According to SevenNet-l3i5 (machine-learned potential), FeRh3Al2 in P4/mmm (+1.5% uniaxial strain along [100]) has a volume of 13.3 Å³ per atom.

At the GFN1-xTB (tight binding) level, PbSe2 in I4/mcm (+1.5% uniaxial deformation along [100]) shows a volume of 23.4 Å³ per atom.

According to LAK, Ga2AlN3 in I-4m2 has a volume of 11.3 Å³ per atom.

At the SevenNet-l3i5 (machine-learned potential) level, CsRb2InBr3Cl in Pm (+0.8% biaxial strain parallel to (001)) shows a volume of 42.5 Å³ per atom.

According to mBEEF, TiAu4 in I4/m (+1.6% biaxial strain parallel to (110)) has a volume of 16.7 Å³ per atom.

According to SCAN+rVV10, β-SeO2 has a volume of 13.9 Å³ per atom. Experimentally, SeO2 (P42/mbc) has a volume of 14.65 Å³/atom (173 K, diffraction).

At the rVV10 level, Si in P2_1/m (4 GPa) shows a volume of 20.3 Å³ per atom. When Si (Fd-3m) at ambient pressure is measured, the volume is 20.02 Å³/atom (298 K, diffraction).

At the PET-OMAD-S (machine-learned potential) level, Cu4TiTe2S2 in Fmm2 shows a volume of 19.7 Å³ per atom.

At the CHGNet 0.3.0 (machine-learned potential) level, alpha-NaFeO2-type SrHfN2 in R-3m (+1% biaxial strain in the (0001) plane) shows a volume of 14.5 Å³ per atom.

According to r2SCAN meta-GGA, AgYSn2 in P4/mmm has a volume of 23.5 Å³ per atom.

At the PET-MAD-S 1.6 (machine-learned potential) level, GeSi2 in Imm2 shows a volume of 21.0 Å³ per atom.

At the vdW-DF2 level, Sn5S2Te3 in Cm (+2% biaxial strain parallel to (001)) (remark: doubtful: it relaxed to a cell whose proportions differ from the given one's by over 8%) shows a volume of 35.7 Å³ per atom.

According to r2SCAN+rVV10, Sn2Pb2SeTe3 in R3m has a volume of 31.6 Å³ per atom.

According to HSE06 hybrid DFT, Sc3Ti3Ru2Al4 in I4/mmm has a volume of 16.6 Å³ per atom.

According to PET-OMat-S (machine-learned potential), Co4GaSn3 in Pmmm has a volume of 14.8 Å³ per atom.

According to r2SCAN+D3(BJ)-ATM, stannite Cu2CdSiTe4 has a volume of 27.6 Å³ per atom.

According to GGA-PBEsol, Ti2MoPt in P4/mmm has a volume of 15.2 Å³ per atom.

According to HSE06 hybrid DFT, LiSr2AgO4 in P4/mmm (+1.5% uniaxial deformation along [001]) has a volume of 14.0 Å³ per atom.

According to GGA-PBEsol, MgZnCdGe3As6 in P1 has a volume of 24.0 Å³ per atom.

At the GGA-PBEsol level, Ta5Al in Cmmm shows a volume of 17.3 Å³ per atom.

At the r2SCAN meta-GGA level, Ca4Mg2SSe5 in C2/m shows a volume of 23.8 Å³ per atom.

According to rev-vdW-DF2, ZrSn3S6Se2 in C2/m has a volume of 24.9 Å³ per atom.

According to rigid-ion Morse (force field), Sn3GeO8 in P-4m2 (+2% biaxial strain parallel to (110)) has a volume of 12.8 Å³ per atom.

At the DFT-LDA level, Tl3H2F in Immm (1.5 GPa) shows a volume of 16.7 Å³ per atom.